CsKH₂Cl₄ (I422, tetragonal) | PET-MAD-S 1.6 (machine-learned potential) | B_0: 15 GPa
Cd₃Hg₂S₃Te₂ (I4̄m2, tetragonal) | Stillinger-Weber (force field) | B_0: 52 GPa
Sc3In (Pm-3m) | PBEsol | B_0: 66 GPa
CaLaIrNi (Amm2, orthorhombic) | PET-OMat-S (machine-learned potential) | B_0: 53 GPa
cadmium difluoride (Pnma, orthorhombic), using the CaF₂ cell parameters | r2SCAN | B_0: 85 GPa; vs measured: unstrained CdF2 (Fm-3m): bulk modulus 105.4 GPa (adiabatic)
FrCsNaSb (P3̄m1, trigonal) | PET-MAD-S 1.6+D3(BJ) (machine-learned potential) | B_0: 13 GPa
NbCoNi (Cmcm, orthorhombic) | HSE06 | B_0: 238 GPa
GaSb (I-4m2) | PET-MAD-S 1.6 (machine-learned potential) | B_0: 59 GPa; vs measured: GaSb (F-43m): bulk modulus 56 GPa (polycrystal, 298 K)
CaTiH4 (R-3m) | HSE06 | B_0: 85 GPa
Sc4Co2NiZn (R-3m) | PBEsol | B_0: 115 GPa
CsIrS₂ (R3m, rhombohedral) | optB88-vdW | B_0: 76 GPa
TiTaRu₂Si₄ (P4mm, tetragonal) | PET-OMat-S (machine-learned potential) | B_0: 135 GPa
HfTa₂Fe₃ (P4/mmm, tetragonal), using the NbTa₂Fe₃ cell parameters | PET-OMat-S (machine-learned potential) | B_0: 204 GPa
HgMg3S3Te (P3m1) | r2SCAN | B_0: 52 GPa
ordered SrSe₀.₂₅Te₀.₇₅ (Cmmm, orthorhombic), using the Ca₄SeTe₃ cell parameters | PBEsol | B_0: 68 GPa
Ag₂HgSnSTe₃ (Cc, monoclinic) | PBEsol | B_0: 47 GPa
Ba3La3InO9 (R3) | SevenNet-l3i5 (machine-learned potential) | B_0: 89 GPa
Sc₂SbS (R3̄m, rhombohedral) | HSE06 | B_0: 86 GPa
Sr₃Al₂Cd₄ (C2/m, monoclinic) | PET-OMat-S (machine-learned potential) | B_0: 32 GPa
RhNiCu3Al5 (P4mm) | r2SCAN | B_0: 156 GPa
ZrSiS₄ (I4₁/amd, tetragonal) | r2SCAN | B_0: 88 GPa
LaGdNi₄Ga₂ (P6̄m2, hexagonal) | PBEsol | B_0: 93 GPa
rock-salt LaN (Fm-3m) | PBEsol | B_0: 129 GPa; vs measured: bulk modulus 135.5 GPa (powder, high-pressure XRD)
Ca₄N₂HCl (R3̄m, rhombohedral) | PET-OMAD-S (machine-learned potential) | B_0: 59 GPa